DFT results

When NaMgBrCl$_2$ [Pnma] is calculated with r²SCAN, the atomic volume is 23 Å3/atom.
We ran r²SCAN on YNi2 [Fd-3m] and found that its atomic volume is 15 Å3/atom. When YNi2 (Fd-3m) is measured, the volume is 15.36 Å³/atom (diffraction).
We ran r²SCAN on Be4Al [I4/m] and found that its atomic volume is 10 Å3/atom.
When MgGe$_2$As$_2$Se$_2$ [R-3m] is calculated with r2SCAN+rVV10, the atomic volume is 24 Å3/atom.
We ran r²SCAN on Ta$_3$SbS$_6$ [P6$_3$22] and found that its atomic volume is 20 Å3/atom.
When distrontium stannate (Sr$_2$SnO$_4$) [P-62m] is calculated with r²SCAN, the atomic volume is 14 Å3/atom.
When vanadium(II) oxide (VO) [P6$_3$/mmc] is calculated with r2SCAN+U, the atomic volume is 10 Å3/atom. In experiments on VO (Fm-3m), the volume is 8.74 Å³/atom (diffraction).
We ran r2SCAN+rVV10 on Tl$_2$PdAs$_2$Se$_5$ [C2/c] and found that its atomic volume is 28 Å3/atom.
When Zr$_3$O$_4$ [Pmm2] is calculated with r²SCAN, the atomic volume is 12 Å3/atom.
We ran r2SCAN+D4 on AgSiTe$_3$ [P-31m] and found that its atomic volume is 27 Å3/atom.
We ran r²SCAN on LiNbWO$_6$ [R3] and found that its atomic volume is 12 Å3/atom. Experiment gives LiNbWO6 (P-421m) a volume of 11.29 Å³/atom (diffraction).
When Ti$_3$NbC$_3$N [P4/mmm] is calculated with r²SCAN, the atomic volume is 10 Å3/atom.
We ran HSE on B$_6$TeO$_{12}$ [P6] and found that its atomic volume is 8 Å3/atom.
We ran HSE on InGaTeO$_6$ [P312] and found that its atomic volume is 11 Å3/atom.
We ran GGA-PBEsol on Ti5Si2C3 [R-3m] and found that its atomic volume is 12 Å3/atom.
When Rb$_3$Zn$_4$As$_4$Br [Amm2] is calculated with r²SCAN, the atomic volume is 29 Å3/atom.
When RaCa2Sn3Te3O18 [P312] is calculated with r²SCAN, the atomic volume is 14 Å3/atom.
We ran r2SCAN+U on Cs$_2$CuO$_2$ [Immm] and found that its atomic volume is 26 Å3/atom. In experiments on Cs2CuO2 (I4/mmm), the volume is 23.03 Å³/atom (diffraction).
We ran HSE on Sr3Ca2Hf4O13 [Cmc21] and found that its atomic volume is 14 Å3/atom.
When Tl$_2$MgNiAl$_{10}$F$_{36}$ [P-1] is calculated with r²SCAN, the atomic volume is 12 Å3/atom.
When Ca$_3$ZnAl$_6$O$_{13}$ [R3m] is calculated with r²SCAN, the atomic volume is 14 Å3/atom.
We ran GGA-PBEsol on Hf$_2$Ti$_4$Os$_5$Hg [P4/mmm] and found that its atomic volume is 16 Å3/atom.
When TiNbO4 [C2/c] is calculated with r2SCAN+U, the atomic volume is 11 Å3/atom.
We ran r²SCAN on Sc$_3$ON$_2$ [Immm] and found that its atomic volume is 11 Å3/atom.